MgPbTi2O6 (I4mm) by LDA -> cell volume per atom 12.2 Å^3/atom
antifluorite lithium selenide by PBE -> cell volume per atom 18.0 Å^3/atom [lab value: volume = 18.05 Å³/atom (diffraction)]
NiPdSi2 (Pmn2_1) by MACE-MPA-0 (machine-learned potential) -> cell volume per atom 13.5 Å^3/atom
Pb3SO6 (P2_1/m) by rev-vdW-DF2 -> cell volume per atom 16.5 Å^3/atom [lab value: volume = 16.23 Å³/atom (diffraction)]
CoMnBe2 (Fm-3m) by MACE-MPA-0 (machine-learned potential) -> cell volume per atom 9.4 Å^3/atom
FeMnVTi (P4mm) by SevenNet-l3i5 (machine-learned potential) -> cell volume per atom 12.5 Å^3/atom
LiH (Fm-3m) by PBEsol (remark: doubtful) -> cell volume per atom 8.0 Å^3/atom [lab value: volume = 8.45 Å³/atom (diffraction)]
Sn6La10ICl (P-31m) by MACE-MPA-0 (machine-learned potential) -> cell volume per atom 32.1 Å^3/atom
Pd2IrPtGe2Si2 (Pm) by PBEsol -> cell volume per atom 15.2 Å^3/atom
Fe6SnGe2Si3 (P3m1) by PBEsol -> cell volume per atom 13.5 Å^3/atom
AgRbF3 (I4/mcm) by r²SCAN -> cell volume per atom 16.5 Å^3/atom [lab value: volume = 16.94 Å³/atom (diffraction)]
Ga3InN4 (P-43m) by PET-MAD-S 1.6 (machine-learned potential) -> cell volume per atom 12.4 Å^3/atom